First-principles data

compound	symmetry	measured	method	cell volume per atom [Å³/atom]
(SF3)(BF4)	R3	(SF3)(BF4) (Pnma): volume 13.77 Å³/atom (diffraction)	optB86b-vdW	16.8
rhombohedral YBe$_3$O$_3$F$_3$	R3, no. 146	-	r²SCAN	10.1